Simulation summary

Calculations on FeIr₂Co (Pmmn) (under biaxial strain of +2% in the (001) plane) with GGA-PBEsol yield a volume per atom of 12.5 Å3/atom.
Calculations on GaAl₂B₂Sb₅ (R3m) (at 4 GPa) with r²SCAN yield a volume per atom of 23.5 Å3/atom.
With HSE, we obtain for Mg₂Zn₃Te₂O₃ (P1) a volume per atom of 17.4 Å3/atom.
When unstrained K2MnS2 (Ibam) is measured, the volume is 27.06 Å³/atom (diffraction). Calculations on K₂MnS₂ (Ibam) (-0.75% [100] uniaxial strain) with GGA-PBEsol yield a volume per atom of 26.2 Å3/atom.
As measured, CuAlSe2 (I-42d) has a volume of 21.54 Å³/atom (diffraction). With MACE-MPA-0 (machine-learned potential), we obtain for CuAlSe₂ (R3m) a volume per atom of 22.4 Å3/atom.
With PET-OMat-S (machine-learned potential), we obtain for HfVSb (I4/mmm) (under biaxial strain of +1% in the (110) plane) a volume per atom of 19.6 Å3/atom.
Calculations on Ga₃Se₂S (P3m1) (under biaxial strain of +1.5% in the (0001) plane) with rev-vdW-DF2 yield a volume per atom of 24.3 Å3/atom.
Calculations on MoWRu₂Ni₄Si₁₀ (C2) with MACE-MPA-0 (machine-learned potential) yield a volume per atom of 14.4 Å3/atom.
When UCu2Si2 (I4/mmm) is measured, the volume is 15.75 Å³/atom (diffraction). Calculations on UCu₂Si₂ (P4/nmm) with PET-OMat-S (machine-learned potential) yield a volume per atom of 15.8 Å3/atom.
With PET-OMat-S+D3(BJ) (machine-learned potential), we obtain for Mg3ZnO4 (Pmmm) a volume per atom of 9.5 Å3/atom.
In the lab, MoF6 (Pnma) at ambient pressure shows a volume of 14.84 Å³/atom (diffraction). Calculations on MoF6 (Im-3m) (at 6 GPa) with r2SCAN+D3(BJ) yield a volume per atom of 14.6 Å3/atom.
With BEEF-vdW, we obtain for Li₇Ag₂ (P3̄1m) a volume per atom of 17.8 Å3/atom.
With PET-OMAD-S (machine-learned potential), we obtain for Mg₂Cd₂S₃Se (R3m) a volume per atom of 24.5 Å3/atom.
Calculations on AgCuBi (I4/mmm) with GGA-PBEsol yield a volume per atom of 19.5 Å3/atom.
With GGA-PBEsol, we obtain for Y₃SiN (Pm3̄m) a volume per atom of 20.0 Å3/atom.
Calculations on K₂LiBi (Cmcm) with r²SCAN yield a volume per atom of 37.3 Å3/atom.
With GGA-PBEsol, we obtain for Mg₄Ti₄FeRu₃Ni₄ (P4̄3m) a volume per atom of 13.5 Å3/atom.
Calculations on LiTiPt₆ (P4/mmm) with r²SCAN yield a volume per atom of 14.6 Å3/atom.
With r²SCAN, we obtain for Ca3RhO6 (Fm-3m) a volume per atom of 13.3 Å3/atom.
With GGA-PBEsol, we obtain for Mg₂KAlTe₄ (I4̄2m) (remark: doubtful: it relaxed to a cell whose proportions differ from the given one's by over 8%) a volume per atom of 33.2 Å3/atom.
With optB88-vdW, we obtain for Pb₄Sn₂S₃Se₃ (Cm) (under biaxial strain of -1% in the (100) plane) a volume per atom of 28.6 Å3/atom.
With rev-vdW-DF2, we obtain for TeAsI (P3m1) a volume per atom of 31.8 Å3/atom.
As measured, In (I4/mmm) has a volume of 26.02 Å³/atom (diffraction). Calculations on hcp In (P63/mmc) with r2SCAN+D3(BJ) yield a volume per atom of 25.8 Å3/atom.
With SevenNet-0 (machine-learned potential), we obtain for Mg₃Sc₄Al (P4/mmm) a volume per atom of 22.4 Å3/atom.